In the lab, MgO (periclase, Fm-3m) shows a formation enthalpy of -143.84 kcal/mol. r2SCAN gives MgO (#194) a formation energy from the elements of -2.92 eV per atom.

PBEsol predicts that H at an interstitial site (H_i) in MoHf2B6 (#191) has a binding energy for single-H insertion of -1.72 eV, a relaxation volume of one H interstitial of 2.8 Å^3 and a total magnetic moment of the cell with one extra H atom relative to the pristine cell of 0.00 μ_B.

PBE gives Be2Pt3La (#191) a magnetic moment per atom of 0.00 μB per atom.

r²SCAN+rVV10 predicts that MoTiN2 (#166) has a formation energy from the elements of -1.16 eV per atom.

As measured, BaPdSe2O6 (C2/c) has a band gap of 2.15 eV (powder, diffuse reflectance absorption edge). r2SCAN gives BaPdSe2O6 (#12) a calculated energy gap of 1.90 eV.

r2SCAN predicts that Cu2Tb2Te (#187) has an average volume per atom of 23.2 Å3/atom.

r²SCAN+U predicts that MnCsO4 (#216) has a formation energy from the elements of -1.36 eV per atom.

HSE06 predicts that palmierite-type Nb2Ba3O8 has a calculated energy gap of 6.14 eV.